Formula & Space group & System & measured & Method & Remark & Result \\
\hline
orthorhombic La$_2$ZrO$_5$ & Cmcm & neutral lanthanum monovacancy, 32-atom supercell, referenced to the pure elements & - & GGA-PBEsol & - & formation enthalpy 11.78 eV \\
PuCoC2 & Amm2 & (010) surface, 6.7 Å film & - & rVV10 & doubtful & net magnetization 1.24 Bohr magnetons per atom \\
tetragonal ordered Hf$_{0.5}$Zr$_{0.5}$Ag & P4mm & - & - & HSE & - & calculated E$_{gap}$ 0.00 eV \\
triclinic Pt$_7$Cu$_4$ & P$\bar{1}$ & - & - & PET-OMAD-S (machine-learned potential) & - & formation enthalpy -0.11 eV/atom \\
monoclinic Cs$_2$KHSe$_2$O$_8$ & C2/m & - & - & GGA-PBEsol & - & mean atomic volume 18.2 A^3/atom \\
MgAl2Se4 & R-3m & sheet, 1 layer & - & HSE06+D3 & - & cleaving energy 0.19 J/m² \\
Ca4La2As3O2 & I4/mmm & (101) surface, 4.4 Å film & - & HSE & - & work function φ 2.35 eV \\
trigonal Ga$_3$N$_2$As & P3m1 & - & - & GAM & - & DOS within ~0.4 eV of E$_F$ 0.086 states/eV per atom \\
monoclinic Na$_3$ErCl$_6$(010) surface & P2$_1$/c & 3.6 Å thick film & - & HSE & - & calculated E$_{gap}$ 3.48 eV \\
Mg2MnPd3 & P-3m1 & - & - & r²SCAN & not the ground state & formation enthalpy -0.64 eV/atom \\
tetragonal In$_6$P$_5$As & P$\bar{4}$m2 & sulfur substitutional on phosphorus (site 2 of 3), site fraction 1/10 & - & GGA-PBEsol & - & substitution energy E$_{sub}$ 0.11 eV \\
RbK3Cu2As2 & Pm & neutral As vacancy (8-fold site), 32-atom cell & - & RS-DDH & - & net μ$_{spin}$ per cell 1 μ_B; largest on-site spin moment 0.033 μ_B \\
rhombohedral HfGe$_5$N$_8$ & R$\bar{3}$m & oxygen substitutional on nitrogen (next to 4 Ge), site fraction 1/16 & - & HSE & - & calculated widest gap in the density of states around E$_F$ 1.468 eV; calculated energy of the lowest unoccupied state relative to the highest occupied state 0.000 eV \\
orthorhombic Fr$_2$Ni$_3$Te$_4$ & Fmmm & - & - & BEEF-vdW & doubtful & conduction-band effective mass 0.75 m_0 \\
cubic NaMgIrH$_6$ & F$\bar{4}$3m & gold substitutional on magnesium, site fraction 1/4 & - & DFT-LDA & doubtful: the smearing may have much effect on the result & net μ$_{spin}$ per cell 0.002 μ_B; largest on-site spin moment 0.001 μ_B \\
α-nickel molybdate & - & aluminum substitutional on nickel (site 1 of 2), site fraction 1/4 & undoped NiMoO4 (C2/m): band gap = 2.0 eV & HSE & - & calculated widest gap in the density of states around E$_F$ 3.178 eV; calculated energy of the lowest unoccupied state relative to the highest occupied state 0.000 eV; net μ$_{spin}$ per cell 5 μ_B; largest on-site spin moment 1.710 μ_B \\
monoclinic niobium diarsenide(100) surface & C2/m & 4.1 Å thick film & - & DFT-LDA & - & work function φ 5.16 eV \\
rhombohedral Pd$_3$AuSn$_6$(11$\bar{2}$0) surface & R$\bar{3}$m & 8.8 Å thick film & - & HSE & doubtful & DOS within ~0.2 eV of E$_F$ 0.339 states/eV per atom \\
triclinic In$_4$HfSn$_2$O$_{12}$ & P1 & - & - & MACE-MPA-0 (machine-learned potential) & - & polycrystalline transverse sound velocity 2.916 km/s; Debye temperature Θ$_D$ from the average sound velocity 418.8 K \\
tetragonal titanium(IV) sulfide & I4$_1$/amd & - & TiS2 (P-3m1): band gap = 0.2 eV (approximate, degenerate semiconductor) & HSE12s & - & calculated widest gap in the density of states around E$_F$ 0.315 eV; calculated energy of the lowest unoccupied state relative to the highest occupied state 0.315 eV \\
Mg2Ru2P & P4/mbm & (100) surface, 12.0 Å film & - & DFT-LDA & - & DOS within ~0.2 eV of E$_F$ 0.459 states/eV per atom \\
tetragonal Sc$_2$ZrPd(110) surface & P4/mmm & 4.6 Å thick film & - & GGA-PBEsol & - & surface energy 1.32 J/m² \\
monoclinic Zr$_2$WTiTe$_8$ & C2/m & two-dimensional crystal, 2 layers thick & - & rVV10 & - & average nearest-neighbor distance 2.824 Å; thickness d from the bottommost to the topmost atom 10.50 Å; average layer-to-layer distance 6.781 Å \\
rhombohedral PZO & R$\bar{3}$ & - & PbZrO3 (Pbam): volume = 14.25 Å³/atom (300 K, diffraction) & r²SCAN & - & mean atomic volume 17.2 A^3/atom \\
tetragonal LuCu$_2$Si$_2$(100) surface & I4/mmm & 3.9 Å thick film & - & HSEsol+SOC & - & DOS within ~0.2 eV of E$_F$ 0.191 states/eV per atom \\
monoclinic La$_2$NiGeO$_6$ & C2/m & neutral lithium in an interstitial position, 30-atom supercell & - & HSE & not the ground state; doubtful: the moment doesn't fit the electron count, so bands are partly filled on this k-mesh & calculated widest gap in the density of states around E$_F$ 3.031 eV; calculated energy of the lowest unoccupied state relative to the highest occupied state 0.000 eV; net μ$_{spin}$ per cell 5.25 μ_B; largest on-site spin moment 1.652 μ_B \\
orthorhombic Y$_4$C$_5$ & Pbam & - & - & r2SCAN+rVV10 & doubtful: the cell's symmetry or starting geometry may have kept it from a lower structure & DOS within ~0.4 eV of E$_F$ 0.345 states/eV per atom \\
R-phase BFO & - & gold substitutional on iron, site fraction 1/8 & - & DFT-LDA & doubtful: it includes the strain energy of another functional's geometry & substitution energy E$_{sub}$ 3.73 eV \\
orthorhombic Ag$_2$GeTe$_3$(010) surface & Imm2 & 13.1 Å thick film & - & GGA-PBEsol & - & DOS within ~0.2 eV of E$_F$ 0.290 states/eV per atom \\
rhombohedral ordered Mg$_{0.5}$Cd$_{0.5}$S(11$\bar{2}$0) surface & R3m & 8.1 Å thick film & - & r²SCAN & - & electron affinity χ 3.64 eV \\
tetragonal Ti$_2$IrCo$_2$PtAl$_2$ & P$\bar{4}$m2 & iron substitutional on cobalt (site 2 of 2), Fe doping level: 25% & - & r²SCAN & - & lattice parameter along the a axis 4.263 Å; lattice constant c 6.014 Å; average distance from the dopant site to its 8 nearest neighbors 2.609 Å; atomic volume change ΔΩ/Ω$_0$ -0.344 % \\
Ca3SbBr3 & Pm-3m & neutral Sb interstitial, 28-atom cell & - & r²SCAN & - & net μ$_{spin}$ per cell 1 μ_B; largest on-site spin moment 0.277 μ_B \\